DFT results

Measurements on undoped GaP (zincblende, F-43m) find a band gap of 2.27 eV (300 K, indirect). HSE06 predicts that a neutral vacant P site in GaP (32-atom supercell) has a calculated widest DOS gap near the Fermi level E_F of 1.522 eV and a calculated energy separation between the highest filled and lowest empty states of 0.000 eV. When Mo2S3Se (alloy, P63/mmc) is measured, the optical gap is 1.79 eV (1 layer, photoluminescence). HSE06@PBE predicts that orthorhombic Mo2S3Se (space group No. 44) has a calculated widest DOS gap near the Fermi level E_F of 1.240 eV and a calculated energy separation between the highest filled and lowest empty states of 1.240 eV. PBEsol predicts that a sheet of AlIn3Se4 has a calculated widest DOS gap near the Fermi level E_F of 1.687 eV and a calculated energy separation between the highest filled and lowest empty states of 1.687 eV. HSE06+D4 gives CuCd2GaS4 (space group I-42m) a calculated widest DOS gap near the Fermi level E_F of 1.896 eV and a calculated energy separation between the highest filled and lowest empty states of 1.896 eV.